Computed values

Within GW (G0W0@r2SCAN), CaFe2O4-type strontium yttrium oxide is found to have a calculated minimum direct band gap of 6.07 eV, a Z factor at the valence band edge of 0.77, a QP renormalization factor Z_CBM of 0.84, a calculated band gap with SOC of 6.07 eV and a calculated minimum vertical band gap in the presence of SOC of 6.07 eV. Experimentally, it has a band gap of 6.1 eV (vacuum-ultraviolet reflectance). Sr2Pd6PTe (Pmmn) was studied in r2SCAN meta-GGA, where its mean atomic volume equals 21.0 Å^3/atom. C7H2ClF3O2 (#14) was studied in r2SCAN+rVV10 shifted to the HSE06 gap, where its direct-transition absorption onset at α = 1 × 10⁴ cm⁻¹ equals 4.43 eV, its calculated absorption onset energy minus bandgap equals 0.49 eV, its direct-transition absorption onset at α = 10 × 10⁴ cm⁻¹ equals 4.50 eV, its α_dir(589 nm) equals 0.00 per μm and its ideal solar cell efficiency for a 0.5 μm thick absorber with direct absorption only equals 0.0 %. CoZnGe (#129) was studied in r2SCAN meta-GGA, where its CIELAB lightness L* equals 71, its colour parameter a* equals 2, its b* equals -7 and its C*ab equals 7.